CoY2Ge (space group Amm2); DFT (r2SCAN); lowest zone-centre optic mode frequency (negative when imaginary) 104.5 cm⁻¹
potassium iododichloride (space group P6_3/mmc); DFT-PBEsol (remark: without LO-TO splitting); highest optical phonon frequency at Γ 285 cm⁻¹
Zn4InGaO7 (space group P63/mmc); MACE-MPA-0 (machine-learned potential); cell volume per atom 12.3 Å^3/atom
HfWTiN3 (space group P-3m1); PET-OMAD-S (machine-learned potential); Voigt–Reuss–Hill shear modulus 107.3 GPa; E_VRH 287.0 GPa; elastic tensor component C11 414.2 GPa; elastic tensor component C12 191.6 GPa; elastic tensor component C13 263.8 GPa; elastic tensor component C33 370.7 GPa
Cu3AgCl4 (space group I-42m); DFT-PBEsol; cell volume per atom 20.0 Å^3/atom
Pt2TaSSe5 (space group P3m1), +1.6% (0001) biaxial strain, out-of-plane dimension fixed; r2SCAN+D3(BJ); average distance from each atom to its closest neighbor 2.527 angstrom; smallest first-neighbour distance of selenium 2.494 angstrom; first-shell Se bond distance (max.) 2.630 angstrom
cubic Laves phase Pt2Na; hybrid DFT (HSE06); formation enthalpy -0.42 eV per atom
Sc2B2AlN5 (space group R3m); DFT-PBEsol; formation enthalpy -0.59 eV per atom
YVS4 (space group I41/amd); DFT (LDA); formation enthalpy -1.38 eV per atom
ordered SrLiSi0.5Ge0.5 (space group P4mm); DFT (r2SCAN); formation enthalpy -0.41 eV per atom
ordered Cs0.25Rb0.25K0.5O (space group C2); DFT-PBEsol; total (electronic + ionic) dielectric constant 7.6
Ag2PbBr4 (space group C2/m), -0.75% biaxial strain in the (010) plane; GFN1-xTB (tight binding) (remark: doubtful: it relaxed to a cell whose proportions differ from the given one's by over 8%); calculated electronic band gap 2.50 eV
SnCu2Ca2 (space group Cmmm); hybrid DFT (HSE06); lowest zone-centre optic mode frequency (negative when imaginary) 88.35 cm⁻¹
YbCo2 (space group I41/amd); hybrid DFT (HSE06); calculated electronic band gap 0.00 eV
Ca6InGaO2 (space group Fm-3m); N12; cell volume per atom 21.8 Å^3/atom
ScYNa2SeS3 (space group Pm); DFT-PBEsol; K0 49 GPa
AuKBaF6 (space group C2); HSE03; CBM effective mass 4.62 m_e
PbMnSc (space group P6_3/mmc); vdW-DF; density of electronic states g(E) within roughly 0.4 eV on either side of the Fermi level 0.985 states/eV per atom; electron spin polarization in an energy window around EF -43.35 %; maximum zone-centre vibrational frequency of the computational cell 186.7 cm⁻¹; max. atomic spin moment ms 3.616 μ_B
tetrafluorogermane (space group I-43m); HSE06+D3 (remark: doubtful: two programs disagree under rVV10); cell length a 5.476 angstrom; vs experiment: a = 5.485 Å (cubic, 213 K)
ordered Ba0.5Ca0.5AuAg (space group P-3m1); DFT (LDA); formation enthalpy -0.47 eV per atom
ZnBeSi2Sb3P (space group P1); LC-ωPBE; cell volume per atom 22.6 Å^3/atom
CaAl2SnO6 (space group R3); DFT (LDA); formation enthalpy -2.95 eV per atom
ordered Cd0.8Hg0.2Se (space group R3m), at a pressure of 4 GPa; DFT-PBEsol (remark: doubtful: the gap is so narrow that the bands may be crossed or inverted); calculated electronic band gap 0.12 eV
ZrAg2Cl6 (space group R-3); M08-SO; calculated smallest valence-to-conduction band gap at the same k-point 7.118 eV
NaGaIn2Cl6 (space group R-3); DFT-PBEsol (remark: without LO-TO splitting); highest optical phonon frequency at Γ 286 cm⁻¹
alpha-PbO2-type GeO2 (space group Pbcn); DD-r2SCANH; calculated electronic band gap 5.26 eV; vs experiment: GeO2 (rutile, P42/mnm): band gap = 4.6 eV (single crystal, spectroscopic ellipsometry)
GaPdMg (space group I4mm); DFT-PBEsol; lowest zone-centre optic mode frequency (negative when imaginary) 142.2 cm⁻¹; phonon-induced electrical resistivity parallel to the basal plane at room temperature 10.57 uOhm cm; phonon contribution to the c-axis resistivity at room temperature 13.56 uOhm cm; EPC constant λ 0.330; electronic mean free path at room temperature 10.93 nm
HfInF5 (space group Imm2), in the InTiF5 lattice; DFT-PBEsol (remark: without LO-TO splitting); highest optical phonon frequency at Γ 687 cm⁻¹
Ge4SnSSe4 (space group R3m), +1.5% uniaxial strain along [1-100]; PET-MAD-S 1.6 (machine-learned potential) (remark: without LO-TO splitting); highest optical phonon frequency at Γ 256 cm⁻¹
CrAu2O2 (space group P-3m1); r2SCAN+SOC; max. atomic spin moment ms 2.707 μ_B; maximum magnitude of the site-projected orbital moment 0.026 μ_B
ordered Sn0.4Ge0.6 (space group R-3m); DFT-PBEsol (remark: doubtful); c-axis lattice thermal conductivity at room temperature 4.159 W/(m K)
Ba3GeO5 (space group P-43m); MACE-MPA-0 (machine-learned potential); formation enthalpy -2.58 eV per atom